Computed values

| Formula | Theory | Remark | Atomic volume [Å3/atom] | measured |
|---|---|---|---|---|
| demicheleite-(Br) (bismuth sulfide bromide) | PBE | it relaxed far from the starting structure | 32.1 | volume = 26.00 Å³/atom (diffraction) |
| hexagonal niobium diboride | PET-OMat (a learned potential that was trained on PBE), at its own relaxed structure and not DFT's | - | 9.3 | - |